Simulation summary

| crystal | space group | case | functional | remark | result | observed |
|---|---|---|---|---|---|---|
| InNaF₄ | No. 166 | - | LDA | without LO-TO splitting | highest phonon wavenumber at q = 0 (without LO–TO splitting) 485 cm^-1 | - |
| Sn₂CuAg | No. 58 | - | TPSS | - | electronic DOS in a window of about ±0.2 eV centered on the Fermi energy 0.333 states/eV per atom | - |
| WHfLi₂O₆ | No. 83 | - | HSE06@PBE | - | theoretical smallest direct gap 4.062 eV | - |
| PtZrS₄ | No. 10 | - | PBE+D3(BJ) | - | shortest center-to-vertex distance in the S coordination polyhedron 2.420 Å; longest S–X distance (X = first-shell neighbor) 2.555 Å | - |
| K5NaS3 | P-62m | - | PBE | without LO-TO splitting | highest phonon wavenumber at q = 0 (without LO–TO splitting) 276 cm^-1 | - |
| Ni₃PtSi₈ | No. 123 | - | SevenNet-l3i5 (machine-learned potential) | - | elastic stiffness c44 21.88 GPa | - |
| NbSe₂ | - | 2D sheet | PBE | without LO-TO splitting | highest phonon wavenumber at q = 0 (without LO–TO splitting) 285 cm^-1 | - |
| ZrHfO4 | P2/c | - | r²SCAN | - | theoretical smallest direct gap 4.789 eV | - |
| BiSb3S6 | - | sheet | HSE06 | - | E_vac − E_CBM 4.86 eV | - |
| PtK₂C₂ | No. 164 | - | PET-MAD-S 1.6 (machine-learned potential) | - | V/N 23.5 A^3/atom | - |
| monoclinic CuF₂ | No. 14 | [001] axis strained uniaxially by -4.5% | MACE-MPA-0 (machine-learned potential) | not the ground state | V/N 12.3 A^3/atom | unstrained CuF2 (P21/c): volume = 11.45 Å³/atom (diffraction) |
| TiCl2 | Fm-3m | - | r²SCAN | - | magnetization M 0.67 Bohr magnetons per atom | - |